Simulation summary

Q: What does PBEsol give for SrGaAlS4 [P4/nbm] (on the lattice of SrGaAlSe4)?
A: The static k value is 11.

Q: What does PBEsol give for RbScTe2 [P63/mmc] (+0.8% biaxial strain in the (0001) plane)?
A: The static k value is 16.

Q: What does PBEsol give for ScAlB2N4 [Pm, #6]?
A: The static k value is 43.

Q: What does r2SCAN give for InTaO4 [C2/m] (-0.75% uniaxial strain along [010])?
A: The static k value is 14.

Q: What does r2SCAN give for SrMg4S5 [C2/m, #12]?
A: The static k value is 19.

Task: estimate the PBEsol result for BaZrO3 [I4/mcm, #140].
Answer: static k value 56
When BaZrO3 (cubic perovskite, Pm-3m) is measured, the static permittivity is 40 (ceramic, 10 K, dielectric spectroscopy).

Q: What does r2SCAN give for Mg2Cd2Se2TeS [P1, #1]?
A: The static k value is 8.

Task: estimate the r2SCAN result for PbBiO2F [P2_1/m, #11] (+1.5% uniaxial strain along [001]).
Answer: static k value 27

Task: estimate the r2SCAN+D3(BJ) result for BiGaSeO6 [P312, #149] (on the lattice of BiGaTeO6).
Answer: static k value 62

Task: estimate the PBEsol result for RbK3Zn2As2H2 [Pm, #6] (-2.4% uniaxial strain along [001]).
Answer: static k value 10

Q: What does r2SCAN give for Ba3SrPb2S8 [C2, #5]?
A: The static k value is 12.

Q: What does PBEsol give for Al3PAsSb [P3m1, #156] (remark: doubtful)?
A: The static k value is 12.